Calculated properties

cubic Laves phase LaAl<sub>2</sub>; HSEsol; volume: 22.0 Å³/atom
rocksalt ThC in Fm-3m; rVV10; volume: 19.7 Å³/atom
Ni<sub>2</sub>HfGa in Fm-3m; r2SCANh; volume: 13.6 Å³/atom [observed: volume 13.81 Å³/atom (diffraction)]
AlB2-type MgB2 in P6/mmm; LAK; volume: 9.5 Å³/atom [observed: volume 9.68 Å³/atom (diffraction)]
In6S7 in P21/m; r2SCAN+D3; volume: 22.9 Å³/atom [observed: volume 22.86 Å³/atom (diffraction)]
delafossite CoPdO2 in R-3m; LAK; volume: 10.8 Å³/atom
LiZnPO<sub>4</sub> in Cc; revPBE; volume: 13.0 Å³/atom [observed: volume 11.97 Å³/atom (diffraction)]
cubic BaSnO<sub>3</sub> in Pm-3m; vdW-DF2; volume: 15.4 Å³/atom [observed: volume 13.87 Å³/atom (diffraction)]